Simulation summary

Calculations on titanium(IV) chloride (P21/c) with r2SCAN+rVV10 yield a cell volume per atom of 28.7 Å3/atom. When it is measured, the volume is 29.62 Å³/atom (150 K, diffraction).
Calculations on jeppeite (potassium hexatitanate) with PBEsol yield a cell volume per atom of 12.6 Å3/atom. In experiments on K2Ti6O13 (C2/m), the volume is 12.73 Å³/atom (diffraction).
Calculations on chalcopyrite cadmium germanium arsenide (lattice parameters and atomic positions from r2SCAN+rVV10) with AFQMC (remark: in a supercell of 8 atoms, carried to the infinite crystal by the RPA) yield a cell volume per atom of 24.9 Å3/atom.
Calculations on Al2Mo3O12 (P21/c) with revPBE+D3 (remark: D3 may have made this false) yield a cell volume per atom of 14.7 Å3/atom.